{"formula": "YScAlN3", "sg": "P3m1", "xc": "DFT-PBEsol", "computed VBM–CBM gap [eV]": 0.22}
{"formula": "Ba2Mn3As2O2", "sg": "I4/mmm, no. 139", "xc": "DFT-PBEsol", "remark": "not the ground state; doubtful", "D(E) averaged from about 0.2 eV below to about 0.2 eV above EF [states/eV per atom]": 0.573}
{"formula": "Pb2CGe", "sg": "P3m1", "xc": "PET-MAD-S 1.6 (machine-learned potential)", "remark": "without LO-TO splitting", "top zone-centre optical mode [cm^-1]": 447}
{"formula": "Y4SbO4Cl", "sg": "P2/m", "xc": "rSCAN", "computed direct gap Eg,dir [eV]": 0.550}
{"formula": "inverse spinel MgGa2O4", "sg": "Imma", "case": "+2.25% uniaxial strain along [001], other dimensions held", "xc": "PET-OMAD-S (machine-learned potential)", "strain energy Es [meV/atom]": 4.337, "uniaxial stress (tension positive) [GPa]": 5.895}
{"formula": "K2Mn3O4", "sg": "C2/c", "xc": "PBE+U", "maximum local spin moment [μB]": 4.510}
{"formula": "MoVTe4", "sg": "P-6m2, no. 187", "xc": "DFT-PBE", "D(E) averaged from about 0.2 eV below to about 0.2 eV above EF [states/eV per atom]": 0.193, "DOS spin polarization near EF [%]": -33.34, "maximum local spin moment [μB]": 1.252}
{"formula": "h-BN", "sg": "P63/mmc", "case": "+2.4% uniaxial strain along [11-20]", "xc": "GW (G0W0 from PBE)", "computed VBM–CBM gap [eV]": 5.00, "observed": "unstrained BN (hexagonal, P63/mmc): band gap 5.8 eV (298 K)"}
{"formula": "Fe3Ge", "sg": "Fm-3m", "xc": "DFT-PBE", "cell volume per atom [Å³/atom]": 11.7, "observed": "Fe3Ge (P63/mmc): volume 12.21 Å³/atom (diffraction)"}
{"formula": "Pb2ZrTiO6", "sg": "P4/mmm, no. 123", "xc": "DFT-PBEsol", "E_f [eV/atom]": -2.45}
{"formula": "V2W2CN3", "sg": "Pmm2, no. 25", "xc": "MACE-MPA-0 (machine-learned potential)", "cell volume per atom [Å³/atom]": 9.5}
{"formula": "RuCoNiGe6", "sg": "Imm2", "xc": "DFT-PBEsol", "E_f [eV/atom]": -0.18}